Calculated properties

Formula; Symmetry; System; Theory; Result; lab value
F6 Pa1 Rb1; Cmme, #67; -; r²SCAN+D3(BJ); "unit cell dimension a 7.956 Å; b-axis length 11.05 Å; c lattice constant 6.953 Å; crystallographic density Dx 4.679 g/cm³; average nearest-neighbour interatomic distance 2.266 Å; smallest first-neighbour distance of fluorine 2.116 Å"; a = 8.048, b = 12.025, c = 5.861 Å (diffraction, on the paper's own axes)
Mn3FeCo2Ni6; Pmm2; -1% biaxial strain in the (001) plane; PBEsol; "unit cell dimension a 3.509 Å; b-axis length 4.854 Å; c lattice constant 7.442 Å; crystallographic density Dx 9.049 g/cm³; average nearest-neighbour interatomic distance 2.416 Å; smallest first-neighbour distance of cobalt 2.397 Å"; -
As1 Ga1 In2 P2; Immm, #71; -; r2SCAN; "unit cell dimension a 3.802 Å; b-axis length 5.439 Å; c lattice constant 11.68 Å; crystallographic density Dx 6.000 g/cm³; average nearest-neighbour interatomic distance 2.674 Å; smallest first-neighbour distance of indium 2.733 Å"; -
VPt3Zn2; P4/mmm; -0.8% biaxial strain in the (001) plane; r2SCAN; "unit cell dimension a 2.763 Å; c lattice constant 11.07 Å; crystallographic density Dx 15.07 g/cm³; average nearest-neighbour interatomic distance 2.669 Å; smallest first-neighbour distance of platinum 2.669 Å; distance from platinum to the furthest atom in its first coordination sphere 2.763 Å"; -
Ca1 Ge2 O5; P-1, #2; +3% biaxial strain in the (010) plane; HSE06; "unit cell dimension a 5.618 Å; b-axis length 5.475 Å; c lattice constant 7.108 Å; crystallographic density Dx 4.614 g/cm³; average nearest-neighbour interatomic distance 1.852 Å; smallest first-neighbour distance of calcium 2.307 Å"; "Ca1 Ge2 O5 (P-1): c = 6.862 Å (powder X-ray diffraction, on the paper's own axes); unstrained Ca1 Ge2 O5 (phase not stated): density = 4.86 g/cm³"
C31H16Br2N9; P-1, #2; -; r²SCAN+D3(BJ); "unit cell dimension a 7.931 Å; b-axis length 12.90 Å; c lattice constant 14.27 Å; crystallographic density Dx 1.622 g/cm³; average nearest-neighbour interatomic distance 1.191 Å; smallest first-neighbour distance of hydrogen 1.077 Å"; a = 8.036, b = 13.04, c = 14.207 Å (single crystal, 293 K, single-crystal X-ray diffraction, on the paper's own axes)
Al1 K1 Se2; I4/mcm, #140; -1.2% biaxial strain in the (001) plane; HSE06; "unit cell dimension a 8.023 Å; c lattice constant 6.451 Å; crystallographic density Dx 3.584 g/cm³; average nearest-neighbour interatomic distance 2.616 Å; smallest first-neighbour distance of potassium 3.225 Å; distance from potassium to the furthest atom in its first coordination sphere 3.425 Å"; -
CaCoZn3; Pm-3m; at 15 GPa; PBEsol; "unit cell dimension a 4.317 Å; crystallographic density Dx 6.091 g/cm³; average nearest-neighbour interatomic distance 2.337 Å; mean bond length between the Ca site and its 12 nearest neighbours 3.053 Å"; -
Cu2 Ge1 S1 Te3 Zn1; Cm, #8; -; r2SCAN; "unit cell dimension a 8.229 Å; b-axis length 8.303 Å; c lattice constant 7.084 Å; crystallographic density Dx 5.692 g/cm³; average nearest-neighbour interatomic distance 2.403 Å; lattice angle β of the conventional cell 125.0 deg"; -
CH7P7O4; Pc, #7; at 4.5 GPa; rVV10; "unit cell dimension a 3.638 Å; b-axis length 8.233 Å; c lattice constant 15.46 Å; crystallographic density Dx 2.156 g/cm³; average nearest-neighbour interatomic distance 1.496 Å; smallest first-neighbour distance of phosphorus 1.412 Å"; -
Nb1 Pd1 Si1; Pnma, #62; +2% biaxial strain in the (001) plane; r2SCAN; "unit cell dimension a 6.594 Å; b-axis length 3.826 Å; c lattice constant 7.328 Å; crystallographic density Dx 8.170 g/cm³; average nearest-neighbour interatomic distance 2.501 Å; smallest first-neighbour distance of palladium 2.412 Å"; Nb1 Pd1 Si1 (Pnma): a = 6.43, b = 3.767, c = 7.444 Å (Guinier powder X-ray diffraction, on the paper's own axes)
In1 Mg4 Pd3; P4/mmm, #123; -; r2SCAN; "unit cell dimension a 4.481 Å; c lattice constant 6.796 Å; crystallographic density Dx 6.466 g/cm³; average nearest-neighbour interatomic distance 2.770 Å; smallest first-neighbour distance of magnesium 2.726 Å; distance from magnesium to the furthest atom in its first coordination sphere 3.168 Å"; -
Cd5Be3S7Te; Cm; -2% uniaxial strain along [010]; HSE06; "unit cell dimension a 13.95 Å; b-axis length 7.658 Å; c lattice constant 6.431 Å; crystallographic density Dx 4.548 g/cm³; average nearest-neighbour interatomic distance 2.269 Å; smallest first-neighbour distance of beryllium 2.060 Å"; -
MoCrSb4; Cm; -1.2% biaxial strain in the (001) plane; r2SCAN; "unit cell dimension a 10.00 Å; b-axis length 3.667 Å; c lattice constant 8.177 Å; crystallographic density Dx 8.171 g/cm³; average nearest-neighbour interatomic distance 2.783 Å; smallest first-neighbour distance of chromium 2.721 Å"; -
Fe4 Ni1 Pt5; P4/mmm, #123; at 1.5 GPa; r2SCAN; "unit cell dimension a 2.721 Å; c lattice constant 18.46 Å; crystallographic density Dx 15.28 g/cm³; average nearest-neighbour interatomic distance 2.662 Å; smallest first-neighbour distance of platinum 2.635 Å; distance from platinum to the furthest atom in its first coordination sphere 2.721 Å"; -
C4H5N3O2; P1, #1; at 6 GPa; r²SCAN+D3(BJ); "unit cell dimension a 3.396 Å; b-axis length 5.328 Å; c lattice constant 6.040 Å; crystallographic density Dx 1.990 g/cm³; average nearest-neighbour interatomic distance 1.167 Å; smallest first-neighbour distance of hydrogen 1.074 Å"; C4H5N3O2 (P1): a = 3.898, b = 5.723, c = 6.267 Å (single crystal, 104.8 K, single-crystal X-ray diffraction, on the paper's own axes)